Computed values

Q: What does r²SCAN give for cubic cadmium sulfide [F-43m, cubic] (under uniaxial strain of +1% in the [001] direction) (remark: without LO-TO splitting)?
A: The highest-frequency Γ mode without LO–TO splitting is 230 cm⁻¹.
Experimentally, CdS (F-43m) has a highest zone-centre phonon of 246 cm⁻¹ (film, 4.1 nm, 100 K, in situ resonant Raman).

Q: What does MACE-MPA-0+D3(BJ) (machine-learned potential) give for ordered GaSe0.25S0.75 [Cm, monoclinic]?
A: The Voigt–Reuss–Hill shear modulus is 23.13 GPa, the Young's modulus (Voigt–Reuss–Hill average) is 57.42 GPa and the polycrystalline Poisson's ratio ν (Hill average) is 0.241.

Task: estimate the LDA result for Mn3CdN (manganese cadmium nitride) [Pm-3m, cubic] (at the lattice parameters of Mn3ZnN).
Answer: net magnetic moment μ 0.6 μB/atom

Task: estimate the LDA result for Rb2 S1 Sb2 Se2 Te1 [P1, triclinic].
Answer: mean atomic volume 34 Å^3/atom

Q: What does PET-MAD-S 1.6+D3(BJ) (machine-learned potential) give for Ga4 S2 Se1 Te1 [R3m, rhombohedral]?
A: The mean atomic volume is 24 Å^3/atom.

Q: What does r²SCAN give for TiTa2C2 (titanium tantalum carbide) [Immm, orthorhombic]?
A: The D(E) averaged from about 0.2 eV below to about 0.2 eV above E_F is 0.441 states/eV per atom.

Q: What does HSE06+D3(BJ) give for NbOI2 [C2]?
A: The calculated energy band gap is 1.7 eV.
In experiments on NbOI2 (C2), the optical gap is 1.74 eV (nanostructure, 100 nm, optical absorption).

Q: What does GGA-PBEsol give for HfTaNbC3 (hafnium tantalum niobium carbide) [Imm2, orthorhombic] (under uniaxial strain of -0.5% in the [100] direction) (remark: without LO-TO splitting)?
A: The highest-frequency Γ mode without LO–TO splitting is 652 cm⁻¹.

Q: What does SCAN+rVV10 give for Ca1 Ge1 Rh1 Si2 [I4mm, tetragonal]?
A: The mean atomic volume is 17 Å^3/atom.

Task: estimate the r²SCAN+SOC result for intermetallic Hf2WGa3 [R-3m, rhombohedral].
Answer: D(E) averaged from about 0.2 eV below to about 0.2 eV above E_F 0.464 states/eV per atom

Task: estimate the r²SCAN result for Ge2 Pb1 Te3 [Cm, monoclinic] (ε_biax = -2% in the (001) plane).
Answer: a-axis lattice constant 7.962 Å, b-axis lattice constant 12.74 Å, length of lattice vector c 4.673 Å, ρ 6.359 g/cm^3, average nearest-neighbor distance 2.867 Å and shortest Te–neighbor distance in the first coordination shell 2.811 Å

Q: What does HSE06+D3(BJ) give for Ag1 C1 N1 O1 [Cmcm, orthorhombic]?
A: The formation enthalpy is 0.5 eV/atom.